How well do first-principles methods describe Sr3CrN4 (Pbca)?

Volume
- calculated, r2SCAN: 17.06 Å³/atom
- experiment: 17.02 Å³/atom (293 K, diffraction)